Calculations on Sn$_{7}$S$_{3}$Se$_{4}$ (space group No. 160) with DFT (r2SCAN) yield an average volume per atom of 26.0 Å³ per atom. With MACE-MPA-0 (machine-learned potential), we obtain for W$_{2}$MoN$_{6}$ (space group No. 21) an average volume per atom of 21.3 Å³ per atom. Calculations on MgHgTe2 (space group P3m1) with DFT (r2SCAN) yield an average volume per atom of 34.7 Å³ per atom. Calculations on W$_{4}$Ta (space group No. 166) with HISS yield an average volume per atom of 16.1 Å³ per atom. With WC, we obtain for PbBa$_{2}$SiSe$_{6}$ (space group No. 5) an average volume per atom of 30.2 Å³ per atom. Calculations on Ni$_{3}$W (space group No. 194) with EAM (force field) yield an average volume per atom of 11.7 Å³ per atom. Calculations on AuCu2In (space group I-4m2) with optB88-vdW yield an average volume per atom of 16.0 Å³ per atom. Calculations on AlB4N5 (space group I-4m2) (-2% uniaxial strain along [110]) with PET-MAD-S 1.6 (machine-learned potential) yield an average volume per atom of 6.6 Å³ per atom. With DFT-PBEsol, we obtain for Rb$_{2}$GeF$_{4}$Br$_{2}$ (space group No. 139) ((100) in-plane biaxial strain of +1.5%) an average volume per atom of 25.4 Å³ per atom. In the lab, NiSi2 (Fm-3m) shows a volume of 13.17 Å³/atom (diffraction). With WC, we obtain for NiSi$_{2}$ (nickel disilicide) (space group No. 123) an average volume per atom of 13.1 Å³ per atom. With PET-OMat-S (machine-learned potential), we obtain for ZnFeRuTa (space group No. 44) an average volume per atom of 14.0 Å³ per atom. Calculations on Zn$_{2}$CdS$_{3}$ (space group No. 119) ((001) in-plane biaxial strain of -1.5%) with vdW-DF-cx yield an average volume per atom of 21.5 Å³ per atom. Calculations on ordered In$_{0.5}$Ga$_{0.5}$N (space group No. 166) (under 6 GPa) with DFT (LDA) yield an average volume per atom of 10.4 Å³ per atom. With DFT (LDA), we obtain for PtIrMoW (space group No. 47) an average volume per atom of 14.6 Å³ per atom. With DFT (r2SCAN), we obtain for Ni2AuGa (space group P4/mmm) (-2.4% biaxial strain in the (001) plane) an average volume per atom of 12.7 Å³ per atom. Calculations on Sc2RuNi (space group P4/mmm) with OFR2 yield an average volume per atom of 15.7 Å³ per atom. As measured, InBr (Cmcm) has a volume of 32.67 Å³/atom (diffraction). With AFQMC, we obtain for InBr (indium(I) bromide) (space group No. 225) an average volume per atom of 36.8 Å³ per atom. Calculations on Al$_{4}$PtRu$_{3}$ (space group No. 47) with OFR2 yield an average volume per atom of 13.4 Å³ per atom. Calculations on NiRhV$_{6}$ (space group No. 200) with DFT (LDA) yield an average volume per atom of 12.4 Å³ per atom. With r2SCAN+rVV10, we obtain for AuBe5-type ZrNi5 (space group F-43m) an average volume per atom of 12.1 Å³ per atom. Calculations on ordered Si$_{0.5}$Ge$_{0.5}$ (space group No. 186) with TM yield an average volume per atom of 20.9 Å³ per atom. With DFT (r2SCAN), we obtain for BiInY$_{6}$CO (space group No. 216) an average volume per atom of 22.8 Å³ per atom. With hybrid DFT (HSE06), we obtain for AgAuBaGe$_{2}$ (space group No. 22) an average volume per atom of 22.9 Å³ per atom. With MACE-MPA-0 (machine-learned potential), we obtain for Cu3Ir4Ge2 (space group P-3m1) an average volume per atom of 13.5 Å³ per atom. With DFT (LDA), we obtain for MgHfNiZn (space group F-43m) an average volume per atom of 14.9 Å³ per atom. Calculations on GaBNAs (space group P-6m2) with r2SCAN+D3(BJ) yield an average volume per atom of 16.0 Å³ per atom. As measured, BI3 (P63/m) at ambient pressure has a volume of 38.48 Å³/atom (diffraction). With PET-OMat-S+D3(BJ) (machine-learned potential), we obtain for BI$_{3}$ (boron iodide) (space group No. 176) (under 4 GPa) an average volume per atom of 29.7 Å³ per atom. Calculations on MgB$_{2}$SeS$_{3}$ (space group No. 8) with DFT-PBEsol yield an average volume per atom of 17.5 Å³ per atom. Calculations on Ca$_{2}$Sr$_{6}$N$_{4}$Se (space group No. 160) with DFT (r2SCAN) yield an average volume per atom of 26.8 Å³ per atom. With HSE12s, we obtain for In5PBi2Sb2 (space group R3m) an average volume per atom of 34.2 Å³ per atom. Calculations on PtFrH$_{2}$ (space group No. 63) with hybrid DFT (HSE06) yield an average volume per atom of 24.1 Å³ per atom. With BEEF-vdW, we obtain for ordered Mg$_{0.5}$Zn$_{0.5}$Se$_{0.5}$S$_{0.5}$ (space group No. 9) an average volume per atom of 23.6 Å³ per atom.